Lattice constant a: calculated and measured

Sr2ZnMoO6 (I4/m). In the lab it is 5.587 Å (diffraction). Calculations give 5.562 Å with r2SCAN, 5.543 Å with PBEsol and 5.563 Å with HSE06.

MgCu2-type YbPt2. In the lab it is 7.381 Å (diffraction) and 7.546 Å (MgCu2 type (C15)). Calculations give 7.576 Å with r2SCAN.

Ti2SiC (P63/mmc). Measurements give 3.047 Å (powder XRD). Calculations give 3.047 Å with r2SCAN.

chalcopyrite ZnGeAs2. Measurements give 5.67 Å. Calculations give 5.674 Å with r2SCAN, 5.7 Å with HSE06, 5.661 Å with PBEsol, 5.751 Å with PBE, 5.696 Å with PBE0, 5.596 Å with LDA, 5.652 Å with r2SCAN0 and 5.639 Å with OFR2.

KMnP3O9 (P-6c2). In the lab it is 6.686 Å (benitoite type). Calculations give 6.805 Å with PBE+U.

spinel ZnCr2S4 (Fd-3m). In the lab it is 9.988 Å (spinel) and 9.974 Å (kalininite). Calculations give 10 Å with r2SCAN, 9.879 Å with PBEsol, 10.02 Å with HSE06, 10.01 Å with PBE0, 10.03 Å with PBE, 9.899 Å with vdW-DF-cx, 9.73 Å with LDA and 9.952 Å with rev-vdW-DF2.

Cr3Si-type Nb3Si. Experiment gives 5.12 Å (A15, metastable, made by explosive compression) and 5.091 Å (A15). Calculations give 5.096 Å with r2SCAN, 5.059 Å with PBEsol and 5.11 Å with PBE.

Heusler DyPd2In. Measurements give 6.72 Å. Calculations give 6.693 Å with PBEsol.